Crystal & Space group & Case & Method & Remark & Result & observed \\
\hline
Al3BP3As & Pmm2 & -1.5% biaxial strain in the (001) plane & GFN1-xTB (tight binding) & - & average volume per atom 19 A^3/atom & - \\
AlMn2B2 MAB phase & - & -2% axial strain in the [100] direction & r2SCAN & - & a-axis lattice constant 2.811 Å; unit cell dimension b 11.14 Å; unit cell dimension c 2.823 Å; crystal density 5.951 g cm⁻³; average nearest-neighbor distance 1.986 Å; min. Mn–1NN distance 2.093 Å & AlMn2B2 (orthorhombic Fe2AlB2-type MAB phase, Cmmm): a = 2.918, b = 11.038, c = 2.893 Å (single crystal, on the paper's own axes) \\
AlGa2N3 & P3m1, #156 & +1.5% axial strain in the [0001] direction & r2SCAN & - & ⟨ε⊥⟩ -0.238 % & - \\
ZnHgC4N4S4 & I-4, #82 & - & optB88-vdW & doubtful: it relaxed to a cell whose proportions differ from the given one's by over 8% & calculated band gap 2.4 eV & - \\
In4NPAs2 & P3m1 & +3% biaxial strain in the (10-10) plane, other dimensions held & PBEsol & - & DOS near EF (about ±0.2 eV) 0.127 states/eV per atom; E_strained − E_unstrained 19.40 meV per atom; mean in-plane stress (negative in compression) 4.001 GPa & - \\
AlZnScO4 & Imma, #74 & - & PBEsol & - & modulus of rigidity (Hill average) 85.86 GPa; Hill Young's modulus EH 221.3 GPa; Poisson's ratio νH in the Hill approximation 0.289; polycrystalline longitudinal sound velocity 8.010 km s⁻¹; transverse sound velocity vt of the polycrystalline aggregate 4.364 km s⁻¹ & - \\
SnGe4 & R3m, #160 & - & PBEsol & - & ΔEf 0.0 eV/atom & - \\
MnK2Cl5Br & I4mm, #107 & - & HSE06 & - & maximum local spin moment 3.280 Bohr magnetons & - \\
Ag2ZrHf & P4mm, #99 & - & LDA & - & DOS near EF (about ±0.2 eV) 0.513 states/eV per atom; Fermi velocity averaged over the Fermi surface 5.091 10⁵ m/s & - \\
CsLaS2 & R3m & - & vdW-DF-C09 & - & average volume per atom 32 A^3/atom & - \\
Ga5AlP4As2 & P3m1 & - & PET-OMat-S (machine-learned potential) & without LO-TO splitting & top zone-centre optical mode 430 cm⁻¹ & - \\
TiAlMoNi & Cmm2 & - & HSE06 & - & average volume per atom 14 A^3/atom & - \\